With HSE06 hybrid DFT, we obtain for scheelite ZrGeO4 a theoretical bandgap energy of 5.72 eV. With PBE+D3, we obtain for a (11-20) film of InGaAlAs3 (about 8 Å thick (on the ordered crystal's own axes), with P for the outermost As) a theoretical bandgap energy of 1.13 eV. With WC, we obtain for the (010) face of MnP-type PtGe (Pnma) (7.5 Å thick) a theoretical bandgap energy of 0.00 eV. In the lab, bulk PtGe (Pnma) shows a band gap of 0 eV (a metal, no gap). Calculations on wurtzite ZnTe (P63mc) with PBE0@PBE yield a theoretical bandgap energy of 2.96 eV. As measured, ZnTe (P63mc) has a band gap of 2.3 eV (nanostructure, micro-photoluminescence of single nanowires at room temperature). Calculations on spinel MgGa2O4 (Fd-3m) with PW91 yield a theoretical bandgap energy of 3.13 eV. With DFT (PBEsol), we obtain for hexagonal La2O2S (P-3m1) a theoretical bandgap energy of 2.98 eV. With PBE+D3(BJ), we obtain for the (10-10) surface of Al2InN3 (P-3m1) (13.1 Å film) a theoretical bandgap energy of 0.00 eV. With PBEsol+D3(BJ), we obtain for the (110) surface of CdHgTe2 (Pmc21) (4.0 Å film) a theoretical bandgap energy of 1.50 eV. Calculations on the (010) face of baddeleyite-type TiO2 (P21/c) (9.7 Å thick) with DFT (PBE) yield a theoretical bandgap energy of 1.95 eV. In experiments on bulk TiO2 (anatase, I41/amd), the band gap is 3.2 eV (bulk). With PBE0@PBE, we obtain for the (11-20) surface of InAlSb2 (R3m) (9.1 Å film) a theoretical bandgap energy of 1.98 eV. With PBE+rVV10L, we obtain for the (110) face of CsCl-type CsI (6.6 Å thick) a theoretical bandgap energy of 3.34 eV. In experiments on bulk CsI (Pm-3m), the band gap is 6.4 eV. Calculations on monoclinic WSSe (Cm) with HSE06@PBE yield a theoretical bandgap energy of 1.26 eV. As measured, WSSe (P3m1) has an optical gap of 1.84 eV (film, 1 layer, photoluminescence band centre). Calculations on monoclinic YSbO4 (P2/c) with HSE06@PBE yield a theoretical bandgap energy of 4.22 eV. With WC, we obtain for the (11-20) face of hexagonal MnZnO2 (P-6m2) (3.6 Å thick) (remark: not the ground state) a theoretical bandgap energy of 0.00 eV. With HSE06@PBE, we obtain for α-PbO2-type SnO2 (Pbcn) a theoretical bandgap energy of 2.61 eV. Experiment gives SnO2 (Pbcn) a band gap of 3.74 eV (film, optical transmission). Calculations on the (11-20) surface of Pb3Sn2S4Se (R3m) (8.5 Å film) with r2SCAN meta-GGA yield a theoretical bandgap energy of 1.32 eV. Calculations on rhombohedral MgSnN2 (R3m) with HSE06 hybrid DFT yield a theoretical bandgap energy of 0.71 eV. Experimentally, MgSnN2 (alloy, Fm-3m) has a band gap of 2.3 eV. With DFT-LDA, we obtain for a (10-10) film of TiCrSb2 (about 14 Å thick) a theoretical bandgap energy of 0.00 eV. Calculations on monoclinic AlB3N3P (Cm) with HSE06@PBE yield a theoretical bandgap energy of 1.40 eV. Calculations on an atomically thin sheet of monoclinic PbSnS2 (P21/m) (number of layers: 2) with HSE06 hybrid DFT yield a theoretical bandgap energy of 1.65 eV. When bulk PbSnS2 (Pnma) is measured, the optical gap is 1.05 eV. Calculations on an atomically thin sheet of monoclinic Zr3TaTe8 (P2/m) (number of layers: 2) with PW91 yield a theoretical bandgap energy of 0.00 eV. With DFT-LDA, we obtain for the (001) face of B-Ta2O5 (13.4 Å thick) a theoretical bandgap energy of 2.71 eV. When bulk Ta2O5 (phase not stated) is measured, the band gap is 4.2 eV (300 K). Calculations on Bi4SeS4Te (Cm) with DFT (PBE) yield a theoretical bandgap energy of 0.42 eV. Calculations on SrB6 (Pm-3m) with SCAN yield a theoretical bandgap energy of 0.00 eV. In the lab, SrB6 (Pm-3m) shows a band gap of 1.15 eV (cubic hexaboride, single crystal, ARPES). With HSE06@PBE, we obtain for a sheet of Sb4SSe3Te2 (Cm) (2 layers) a theoretical bandgap energy of 0.56 eV. With HSE06+D3(BJ)-ATM, we obtain for the (11-20) face of CuPt-ordered InGaSb2 (11.4 Å thick) a theoretical bandgap energy of 0.98 eV. Measurements on bulk Ga0.5In0.5Sb (alloy, F-43m) find a band gap of 0.34 eV. With r²SCAN+D3(BJ), we obtain for a sheet of ZnPS3 (C2/m) (3 layers) a theoretical bandgap energy of 2.64 eV. Experimentally, ZnPS3 (C2/m) has an optical gap of 3.3 eV (taking the gap as direct, at room temperature, from a Tauc plot of absorption, on a single crystal). Calculations on vacancy-ordered double perovskite Cs2HfCl6 with DFT (PBEsol) yield a theoretical bandgap energy of 4.08 eV. Experiment gives it an optical gap of 5.6 eV (powder, photoluminescence excitation maximum of the intrinsic 375 nm emission). With PBE+D3, we obtain for a sheet of BiSbSTe2 (R3m) (1 layer) a theoretical bandgap energy of 0.91 eV. Calculations on In2Ga4PAs5 (Pm) with RPBE (remark: doubtful: so small a gap may close between the k-points) yield a theoretical bandgap energy of 0.08 eV. With DFT (PBEsol), we obtain for wurtzite SiGe a theoretical bandgap energy of 0.35 eV. In the lab, Si0.5Ge0.5 (alloy, amorphous) shows an optical gap of 1.43 eV (film, hydrogenated a-Si,Ge:H, about 50 at.% Ge, magnetron sputtered, Tauc plot). With DFT (PBE), we obtain for the (101) face of tetragonal TiSb2 (I4/mcm) (4.4 Å thick) a theoretical bandgap energy of 0.00 eV.